Calculated properties

| compound | symmetry | case | lab value | theory | remark | result |
|---|---|---|---|---|---|---|
| cadmium antimonide CdSb | Pbca | - | - | r2SCAN0 | - | bulk modulus B 50 GPa |
| Rb2AgVS4 | Fddd | - | volume = 28.16 Å³/atom (diffraction) | GGA-PBEsol | - | V/N 27.3 Å³ per atom |
| strontium copper oxide SrCu2O2 | I41/amd | on the r2SCAN structure | band gap = 3.2 eV (p-type) | CAM-B3LYP | - | calculated energy band gap 6.14 eV |
| bismuth tantalum oxide BiTaO4 | Pnna | - | - | MS2 | - | formation enthalpy -2.24 eV per atom |
| rutile TiO2 | - | - | a = 4.59 Å (tP6) | optB86b-vdW | - | unit cell dimension a 4.611 Å; unit cell dimension c 2.955 Å |
| rutile-type OsO2 | - | - | volume = 10.75 Å³/atom (diffraction) | GGA-PBE | - | V/N 10.9 Å³ per atom |
| cesium zinc tin selenide Cs2ZnSn3Se8 | P212121 | on the r2SCAN+rVV10 structure | band gap = 2.12 eV (orthorhombic) | G0W0 and the Wannier-Mott model, for the lowest exciton, which may be dark or indirect | with the binding by the Wannier–Mott model | calculated optical gap E_opt 2.38 eV |
| cubic Laves phase ScAl2 | - | - | a = 7.58 Å (powder XRD) | r2SCAN+D4 | - | unit cell dimension a 7.533 Å |